compound, symmetry, system, experiment, functional, magnetic moment [μB per atom]
Mn3PtAs, P-4m2, -, -, r²SCAN, 0.00
PtVS2Se2, P3m1, -, -, PBE+D3(BJ), 0.18
V2SrLiF11, I4/m, -, -, PBE+U, 0.00
MoVS4, P-6m2, -, -, r²SCAN, 0.15
CrHfN2, P-6m2, -, -, LAK, 0.53
GdLiOS, P4/nmm, -, -, GGA-PBE, 1.75
Ni2Pd3PtFe2, Amm2, -, -, vdW-DF2, 1.15
Ba2GeMoO6, P4/mmm, -, -, GGA-PBE, 0.09
CrCl3, -, sheet, -, rSCAN, 0.75
Cu2SeSO8, Amm2, -1% biaxial strain in the (001) plane, -, GGA-PBEsol, 0.17
Cr2Te3, P-31c, +2% equibiaxial strain in (0001), unstrained Cr2Te3 (P-31c): net moment 0.8 μB/atom (from magnetisation measurements), GGA-PBEsol, 1.21
Mn2SeTe, R-3m, using the Mn2STe cell parameters, -, GGA-PBEsol, 0.00
MnCr2Sb3, P-3m1, -0.5% equibiaxial strain in (0001), -, GGA-PBEsol, 1.32
CrSb2, Fdd2, +3% biaxial strain in the (010) plane, unstrained CrSb2 (I4/mcm): saturation moment per atom 0.4 μB (saturation moment), GGA-PBE, 0.00
As2CoNiO6, P4mm, -, -, GGA-PBEsol, 0.13
Fe3MoSr4O12, P4/mmm, uniaxial strain ∥ [100]: -1.5%, -, GGA-PBEsol, 0.50
FeCo, Cmmm, -, FeCo (Pm-3m): saturation moment per atom 2.4 μB (nearly complete atomic order), DFT-LDA, 2.02
Pd6FeMn, P4/mmm, -1.5% equibiaxial strain in (001), -, GGA-PBEsol, 1.09
Fe3Si, Fm-3m, -, "saturation moment per atom 1.15 μB (D0_3, polycrystal, 300 K, MPMS magnetometry)", r²SCAN, 1.54
Pt3PdCo3, R3, -, -, revPBE, 1.02
cubic FeBiO3, -, -, "FeBiO3 (perovskite): saturation moment per atom 0.01 μB (in a saturating field, 5 K, weak ferromagnetism of canted antiferromagnet, epitaxial film, SQUID magnetometry)", r²SCAN, 0.71
K4NiFe2O6, C2/m, -, -, r²SCAN, 0.00
Na3GdBr6, R3, +1.5% uniaxial strain along [0001], -, GGA-PBE, 0.70
CrAgTe2, R3m, +3% equibiaxial strain in (0001), -, revPBE+U, 0.76